In the lab, TiAg (P4/nmm) shows a formation enthalpy of -3.199 kJ/mol (powder, direct synthesis calorimetry). TiAg [P4/nmm] was studied in r2SCAN (remark: doubtful: it includes the strain energy of another functional's geometry), where its formation energy equals -0.03 eV/atom.

cubic NaBaIn₃P₄ [No. 215] was studied in rSCAN (remark: doubtful: it includes the strain energy of another functional's geometry), where its formation energy equals -0.36 eV/atom.

hexagonal InVC₂ [No. 186] was studied in PET-OMat-S (machine-learned potential), where its formation energy equals 0.64 eV/atom.

Measurements on Mg3P2 (Ia-3) find a formation enthalpy of -0.9631 eV/atom (298 K, relative to white phosphorus). trigonal Mg₃P₂ [No. 164] was studied in LAK (remark: doubtful: it includes the strain energy of another functional's geometry), where its formation energy equals -0.72 eV/atom.